Calculated properties

Calculations on Tl2O [R-3m] with SevenNet-l3i5+D3(BJ) (machine-learned potential) yield a V/N of 23.1 Å³ per atom. Experimentally, it has a volume of 22.51 Å³/atom (diffraction).

Calculations on ordered Sb2Se1.5Te0.5S [Pm, monoclinic] with PBE+D3(BJ) yield a V/N of 26.3 Å³ per atom.

Calculations on ordered Sb2S2.5Se0.5 [Cm, monoclinic] with PBE+D3(BJ) yield a V/N of 24.1 Å³ per atom.

With GGA-PBEsol, we obtain for B20 FeSi a V/N of 10.7 Å³ per atom.

With r²SCAN, we obtain for InGa4P5 [Cm] a V/N of 21.2 Å³ per atom.

With GGA-PBE, we obtain for Li4Zn3CdP4 [P-43m] a V/N of 16.7 Å³ per atom.

Calculations on Cd3ZnO4 [Pmmm] with MACE-MPA-0 (machine-learned potential) yield a V/N of 12.8 Å³ per atom.

With GGA-PBEsol, we obtain for MoTiSi2 [P-6m2, hexagonal] a V/N of 14.6 Å³ per atom.

With PET-OMAD-S (machine-learned potential), we obtain for InSb [P4/mmm, tetragonal] a V/N of 26.2 Å³ per atom. Experimentally, InSb (F-43m) has a volume of 34.12 Å³/atom (diffraction).

Calculations on WMo [Imma] with GGA-PBEsol yield a V/N of 15.5 Å³ per atom.

Calculations on ordered InP0.75As0.25 [Amm2, orthorhombic] with GGA-PBE yield a V/N of 27.2 Å³ per atom.

Calculations on InAl5N6 [P31m, trigonal] with PET-MAD-S 1.6 (machine-learned potential) yield a V/N of 11.2 Å³ per atom.

With GGA-PBEsol, we obtain for ordered LiMgAs0.75P0.25 [P-43m, cubic] a V/N of 19.0 Å³ per atom.

Calculations on ordered SnS0.25Se0.5Te0.25 [Pm, monoclinic] with rev-vdW-DF2 yield a V/N of 28.2 Å³ per atom.

With r²SCAN, we obtain for Ti2ZrSr3O9 [Cmmm, orthorhombic] a V/N of 12.8 Å³ per atom.

With GGA-PBEsol, we obtain for MnP-type NiSi [Pnma, orthorhombic] a V/N of 11.8 Å³ per atom. In the lab, NiSi (Pnma) shows a volume of 12.10 Å³/atom (diffraction).